Calculated properties

γ-cesium lead iodide, ε_[100] = -1.6%, uniaxial / DFT (r2SCAN) / energy relative to the unstrained cell 0.364 meV/atom / uniaxial stress, positive in tension -0.159 GPa
KSr2AsO (space group P4/mmm) / DFT (r2SCAN) / mean electron mass 0.20 electron masses
Mg3RhGa2 (space group Immm), ε_[100] = +1%, uniaxial / DFT (r2SCAN) / volume 17.9 Å³ per atom
Nb2MoO8 (space group P1) / DFT (LDA) / volume 13.6 Å³ per atom
Cu2CdSiS3Se (space group Cm) / BLYP+U (remark: doubtful) / hole mass (harmonic mean over directions) 0.493 m_e
OsSi4P4 (space group P1), ε_[010] = +3%, uniaxial / DFT (r2SCAN) / energy relative to the unstrained cell 10.53 meV/atom / uniaxial stress, positive in tension 6.614 GPa
iodine (space group P2/c), (001) biaxial strain, ε = -2% / DFT (LDA) / volume 37.6 Å³ per atom [expt.: unstrained I (Cmce): volume = 41.15 Å³/atom (100 K, diffraction)]
ordered Mg0.5Zn0.5O (space group C2/m), ε_[010] = -1%, uniaxial / rigid-ion Morse (force field) / energy relative to the unstrained cell 0.798 meV/atom / uniaxial stress, positive in tension -2.789 GPa
InAl2B2N5 (space group Imm2), ε_[001] = -1.5%, uniaxial / DFT (r2SCAN) (remark: without LO-TO splitting) / top optical phonon 953 cm⁻¹
TaMoW3 (space group I4mm) / SevenNet-l3i5 (machine-learned potential) / lowest optical phonon at the zone centre (negative if imaginary) 83.47 cm⁻¹
LaEuPo2 (space group P4/mmm), under +1.5% shear between [001] and [100] / DFT-PBEsol / calculated band gap 0.00 eV
Ca3GaO (space group Pm-3m), (001) biaxial strain, ε = -1.6% / DFT (LDA) (remark: doubtful: the k-mesh, or the interpolation on it, may be too coarse) / volume 20.0 Å³ per atom